Calculated properties

| compound | space group | system | functional | V/N [Å3/atom] | expt. |
|---|---|---|---|---|---|
| MgZn5O6 | P3m1 | - | SevenNet-l3i5 (machine-learned potential) | 12.4 | - |
| Ni8SiGe7 | Pm | biaxially strained by +0.8% in the (001) plane | SevenNet-0 (machine-learned potential) | 13.5 | - |
| Hf2Zr2S3Se5 | P3m1 | biaxially strained by +1% in the (0001) plane | LDA | 23.1 | - |
| Hf2VC3 | P-3m1 | - | PBEsol | 11.0 | - |
| HfZr4O10 | I4/m | biaxially strained by +1.5% in the (100) plane | PBE | 11.4 | - |
| Ca3SbVO7 | I4mm | - | PET-OMat-S (machine-learned potential) | 13.2 | - |
| CrSi2 (chromium disilicide) | P6_422 | - | PET-MAD-S 1.6 (machine-learned potential) | 11.7 | volume 12.02 Å³/atom (diffraction) |
| Ag2HgSi | F-43m | - | revTPSS | 17.8 | - |
| Cu2CoSnS4 (CCoTS) | Fmm2 | - | PBE | 20.1 | Cu2CoSnS4 (I-42m): volume 19.63 Å³/atom (diffraction) |
| Nb4BCTe2 | P-3m1 | - | PBEsol | 16.1 | - |
| Li4GeO4 (lithium orthogermanate) | P-1 | biaxially strained by -2% in the (001) plane | PBEsol | 9.5 | unstrained Li4GeO4 (Cmcm): volume 9.60 Å³/atom (diffraction) |
| BaCaTiO4 | I4mm | biaxially strained by -0.8% in the (100) plane | MACE-MPA-0 (machine-learned potential) | 14.2 | - |
| Ti2AgCu3Al2 | Pm | biaxially strained by -4.5% in the (010) plane | PET-OMat-S (machine-learned potential) | 13.8 | - |
| InAlPSb | P-4m2 | uniaxial strain ε = -2% along [100] | PBEsol | 26.8 | - |
| Ta6C2N | P312 | - | PBE | 13.8 | - |
| TaNbO4 | P-3m1 | - | PBE+D3(BJ) | 12.6 | - |
| Ni2GaAs | Pmn2_1 | uniaxial strain ε = +1% along [010] | PET-OMAD-S (machine-learned potential) | 13.2 | - |
| L10 CoPt | - | - | PBE | 13.5 | volume 13.34 Å³/atom (diffraction) |
| Al4SeS3 | Pm | - | PET-OMat-S (machine-learned potential) | 24.5 | - |
| ZnHfSb2 | R3m | - | PET-OMAD-S (machine-learned potential) | 30.6 | - |
| Ga3AlAs3Sb | Pmm2 | - | GFN1-xTB (tight binding) | 24.6 | - |
| B2 AlRu | Pm-3m | - | revPBE | 13.7 | volume 13.39 Å³/atom (diffraction) |
| TiSiO4 | Pmma | - | rigid-ion Morse (force field) | 20.0 | - |
| Ge2Ga2Te5 | P-3m1 | at 1 GPa | rVV10 | 27.8 | - |
| Ta4MoC5 | R-3m | - | SevenNet-l3i5 (machine-learned potential) | 11.1 | - |
| MoSb2 | Pnnm | biaxially strained by +0.8% in the (001) plane | PBEsol | 22.9 | - |
| GaAl2As3 | P3m1 | - | PET-OMAD-S (machine-learned potential) | 22.9 | - |
| ZrPt3Si2Ge2 | Pm | - | r2SCAN | 17.0 | - |
| hexagonal zinc metatitanate | - | biaxially strained by -2.4% in the (11-20) plane | MACE-MPA-0 (machine-learned potential) | 10.4 | - |
| NiRh2 | I4/mmm | - | PBEsol | 12.5 | - |
| SnO2 (stannic oxide) | C2/c | - | PBE+D3(BJ) | 15.5 | SnO2 (P42/mnm): volume 11.91 Å³/atom (diffraction) |
| Ni (nickel) | - | - | r2SCAN | 10.5 | volume 10.94 Å³/atom (293 K, diffraction) |